First-principles data

r²SCAN+D4 run on zinc(II) selenide finished: Voigt-Reuss-Hill Poisson ratio ν_VRH = 0.318, polycrystalline P-wave velocity = 4.413 km/s, v_t (polycrystal) = 2.278 km/s, Debye temperature Θ_D from the average sound velocity = 269.1 K; vs experiment: Poisson's ratio = 0.28 (zinc blende), longitudinal speed of sound = 4.58 km/s, transverse speed of sound = 2.46 km/s, Debye temperature = 273 K (cubic, 300 K)
LDA run on rock-salt strontium telluride finished: Voigt-Reuss-Hill Poisson ratio ν_VRH = 0.252, polycrystalline P-wave velocity = 3.707 km/s, v_t (polycrystal) = 2.134 km/s, Debye temperature Θ_D from the average sound velocity = 215.8 K
rev-vdW-DF2 run on zinc-blende boron arsenide finished: Voigt-Reuss-Hill Poisson ratio ν_VRH = 0.146, hardness (Vickers, empirical estimate) = 18.75 GPa, polycrystalline P-wave velocity = 7.643 km/s, v_t (polycrystal) = 4.920 km/s, Debye temperature Θ_D from the average sound velocity = 669.2 K; vs experiment: Poisson's ratio = 0.22 (cubic), Knoop hardness = 19 GPa, Debye temperature = 800 K (zincblende)
PBEsol run on Ir3Pd (space group Pm-3m), in the Ni3Pd lattice finished: Voigt-Reuss-Hill Poisson ratio ν_VRH = 0.326, polycrystalline P-wave velocity = 7.244 km/s, v_t (polycrystal) = 3.678 km/s, Debye temperature Θ_D from the average sound velocity = 543.1 K
GFN1-xTB (tight binding) run on gamma-copper iodide finished: Voigt-Reuss-Hill Poisson ratio ν_VRH = 0.356, polycrystalline P-wave velocity = 3.772 km/s, v_t (polycrystal) = 1.785 km/s, Debye temperature Θ_D from the average sound velocity = 193.1 K; vs experiment: longitudinal speed of sound = 2.797 km/s (zincblende, single crystal, 300 K, Hill average of single-crystal constants, ultrasonic pulse), Debye temperature = 180 K
PBEsol run on tungsten(VI) oxide (space group Pm-3m) finished: Voigt-Reuss-Hill Poisson ratio ν_VRH = 0.275, polycrystalline P-wave velocity = 7.773 km/s, v_t (polycrystal) = 4.329 km/s, Debye temperature Θ_D from the average sound velocity = 598.4 K; vs experiment: WO3 (phase not stated): Debye temperature = 380 K (1 to 55 K, calorimetric, heat capacity)
PBE run on Ti4C3N (space group Pm-3m), in the Hf4C3N lattice finished: Voigt-Reuss-Hill Poisson ratio ν_VRH = 0.122, polycrystalline P-wave velocity = 7.424 km/s, v_t (polycrystal) = 4.872 km/s, Debye temperature Θ_D from the average sound velocity = 688.0 K
PBE run on TaMnCoAl (space group F-43m) finished: Voigt-Reuss-Hill Poisson ratio ν_VRH = 0.256, polycrystalline P-wave velocity = 6.104 km/s, v_t (polycrystal) = 3.498 km/s, Debye temperature Θ_D from the average sound velocity = 490.0 K
PBE run on zinc-blende ZnS finished: Voigt-Reuss-Hill Poisson ratio ν_VRH = 0.296, polycrystalline P-wave velocity = 5.299 km/s, v_t (polycrystal) = 2.852 km/s, Debye temperature Θ_D from the average sound velocity = 347.7 K; vs experiment: Poisson's ratio = 0.28 (multispectral grade), longitudinal speed of sound = 5.31 km/s (sphalerite, mean value for mineral), transverse speed of sound = 2.56 km/s (sphalerite), Debye temperature = 315 K (cubic, 300 K)
PBE run on rock-salt SrS (space group Fm-3m) finished: Voigt-Reuss-Hill Poisson ratio ν_VRH = 0.221, polycrystalline P-wave velocity = 5.079 km/s, v_t (polycrystal) = 3.039 km/s, Debye temperature Θ_D from the average sound velocity = 329.8 K
r2SCAN run on rock-salt yttrium bismuthide (space group Fm-3m) finished: Voigt-Reuss-Hill Poisson ratio ν_VRH = 0.245, polycrystalline P-wave velocity = 3.695 km/s, v_t (polycrystal) = 2.148 km/s, Debye temperature Θ_D from the average sound velocity = 224.5 K
PBEsol run on cubic CsSnI3 (space group Pm-3m) finished: Voigt-Reuss-Hill Poisson ratio ν_VRH = 0.301, polycrystalline P-wave velocity = 2.551 km/s, v_t (polycrystal) = 1.360 km/s, Debye temperature Θ_D from the average sound velocity = 125.6 K
PBEsol run on rock-salt scandium mononitride finished: Voigt-Reuss-Hill Poisson ratio ν_VRH = 0.190, polycrystalline P-wave velocity = 9.979 km/s, v_t (polycrystal) = 6.174 km/s, Debye temperature Θ_D from the average sound velocity = 907.9 K; vs experiment: Debye temperature = 721 K
PBE run on BiGaO3 (space group Pm-3m) finished: Voigt-Reuss-Hill Poisson ratio ν_VRH = 0.279, polycrystalline P-wave velocity = 5.646 km/s, v_t (polycrystal) = 3.127 km/s, Debye temperature Θ_D from the average sound velocity = 454.8 K
RPBE+D3 run on aluminum antimonide finished: Voigt-Reuss-Hill Poisson ratio ν_VRH = 0.262, hardness (Vickers, empirical estimate) = 4.509 GPa, polycrystalline P-wave velocity = 4.717 km/s, v_t (polycrystal) = 2.677 km/s, Debye temperature Θ_D from the average sound velocity = 286.3 K; vs experiment: Poisson's ratio = 0.33 (zincblende), Knoop hardness = 4 GPa, longitudinal speed of sound = 4.91 km/s, transverse speed of sound = 2.84 km/s, Debye temperature = 292 K (zincblende, 300 K)
PBE run on β-Pd3Mg (space group Pm-3m) finished: Voigt-Reuss-Hill Poisson ratio ν_VRH = 0.362, polycrystalline P-wave velocity = 4.476 km/s, v_t (polycrystal) = 2.079 km/s, Debye temperature Θ_D from the average sound velocity = 278.9 K
PBE+D3(BJ) run on CsCl-type CsF (space group Pm-3m) finished: Voigt-Reuss-Hill Poisson ratio ν_VRH = 0.349; vs experiment: CsF (NaCl structure, Fm-3m): Poisson's ratio = 0.323 (polycrystal, 298 K, Voigt-Reuss-Hill average of single-crystal constants, from single-crystal elastic constants)
PBEsol run on cubic PbZrO3 (space group Pm-3m) finished: Voigt-Reuss-Hill Poisson ratio ν_VRH = 0.289, polycrystalline P-wave velocity = 5.886 km/s, v_t (polycrystal) = 3.206 km/s, Debye temperature Θ_D from the average sound velocity = 438.7 K
LDA run on Na2Te (space group Fm-3m) finished: Voigt-Reuss-Hill Poisson ratio ν_VRH = 0.276, polycrystalline P-wave velocity = 3.505 km/s, v_t (polycrystal) = 1.951 km/s, Debye temperature Θ_D from the average sound velocity = 208.1 K
PBEsol run on LiGaF4 (space group P-43m) finished: Voigt-Reuss-Hill Poisson ratio ν_VRH = 0.382
r2SCAN run on cubic perovskite PbMoO3 (space group Pm-3m) finished: Voigt-Reuss-Hill Poisson ratio ν_VRH = 0.382, polycrystalline P-wave velocity = 5.506 km/s, v_t (polycrystal) = 2.407 km/s, Debye temperature Θ_D from the average sound velocity = 347.1 K
r²SCAN+SOC run on Cs2SnBr6 (space group Fm-3m), on the lattice of Cs2SnI6 finished: Voigt-Reuss-Hill Poisson ratio ν_VRH = 0.170, polycrystalline P-wave velocity = 0.874 km/s, v_t (polycrystal) = 0.551 km/s, Debye temperature Θ_D from the average sound velocity = 50.31 K
PBEsol run on B2 cobalt aluminide (space group Pm-3m) finished: Voigt-Reuss-Hill Poisson ratio ν_VRH = 0.249, polycrystalline P-wave velocity = 7.467 km/s, v_t (polycrystal) = 4.316 km/s, Debye temperature Θ_D from the average sound velocity = 634.9 K; vs experiment: Debye temperature = 630 K (calorimetric, adiabatic low-temperature calorimetry)
r2SCAN run on sulvanite-type copper niobium sulfide finished: Voigt-Reuss-Hill Poisson ratio ν_VRH = 0.243, polycrystalline P-wave velocity = 4.324 km/s, v_t (polycrystal) = 2.519 km/s, Debye temperature Θ_D from the average sound velocity = 303.3 K